Q: What does DFT (PBE) give for L12 AuAg3 in Pm-3m?
A: The density of states within about 0.2 eV of the Fermi energy is 0.315 states/eV per atom.

Q: What does DFT (r2SCAN) give for Cd₃BeS₂Se₂ in Cmm2 (remark: without LO-TO splitting)?
A: The highest optical phonon frequency at Γ is 461 cm⁻¹.

Q: What does DFT (PBEsol) give for AlInGa₂Zn₂O₈ in Pm (-1.5% uniaxial strain along [100], other dimensions held)?
A: The computed lowest direct bandgap is 1.524 eV.

Q: What does DFT (PBEsol) give for AlNbO4 in Pbcn (+2.4% biaxial strain in the (001) plane, other dimensions held)?
A: The computed band gap E_g is 2.58 eV.

Q: What does DFT (PBEsol) give for B20 CoGe in P2₁3 (at 4 GPa)?
A: The mean atomic volume is 11.7 Å³ per atom.

Task: estimate the MS2 result for Ti₃MoSi₂C₆ in C2 (+2% biaxial strain in the (001) plane).
Answer: density of states within about 0.4 eV of the Fermi energy 0.445 states/eV per atom

Task: estimate the DFT (PBE) result for HfZr₃S₈ in P1 (-1.6% uniaxial strain along [100]).
Answer: lattice parameter a 6.075 angstrom, b-axis lattice constant 6.420 angstrom, unit cell dimension c 6.413 angstrom, mass density 4.766 g/cm^3, mean nearest-neighbour distance 2.545 angstrom and min. Zr–1NN distance 2.498 angstrom

Q: What does DFT (r2SCAN) give for LiSbS₃ in R3c (remark: doubtful: it includes the strain energy of another functional's geometry)?
A: The ΔH_f is -0.47 eV per atom.

Task: estimate the DFT (PBE) result for β-MnNi (+2.4% biaxial strain in the (110) plane, other dimensions held) (remark: not the ground state).
Answer: computed band gap E_g 0.00 eV
Experiment gives unstrained MnNi (L1_0, P4/mmm) a band gap of 0 eV (a metal, no gap).

Task: estimate the GW (G₀W₀@PBE) result for PbSbAsO₆ in P312 (+2% biaxial strain in the (0001) plane).
Answer: computed lowest direct bandgap 3.699 eV

Q: What does DFT (PBE) give for layered perovskite Sr2RuO4 in I4/mmm (-0.8% biaxial strain in the (001) plane)?
A: The mean atomic volume is 13.8 Å³ per atom.
When unstrained Sr2RuO4 (I4/mmm) is measured, the volume is 13.55 Å³/atom (100 K, diffraction).

Q: What does MACE-MPA-0 (machine-learned potential) give for AgScSe2 in I41/amd (+2% uniaxial strain along [110])?
A: The E_strained − E_unstrained is 1.373 meV per atom and the uniaxial tensile stress (negative in compression) is 0.976 GPa.

Q: What does DFT (PBE) give for Si₄GeSn₃ in R3m (+0.8% biaxial strain in the (0001) plane)?
A: The computed band gap E_g is 0.00 eV.

Task: estimate the DFT (PBEsol) result for Pb₂AlBiO₆ in Fm-3m (at 4 GPa).
Answer: mean atomic volume 12.4 Å³ per atom

Task: estimate the DFT (PBE) result for NaLiMn₄S₈ in F-43m.
Answer: magnetic moment per atom 0.71 μ_B/atom

Task: estimate the PET-OMAD-S (machine-learned potential) result for Zn₄S₂SeTe in R3m.
Answer: min. optical phonon freq. at Γ (imag. as negative) 38.42 cm⁻¹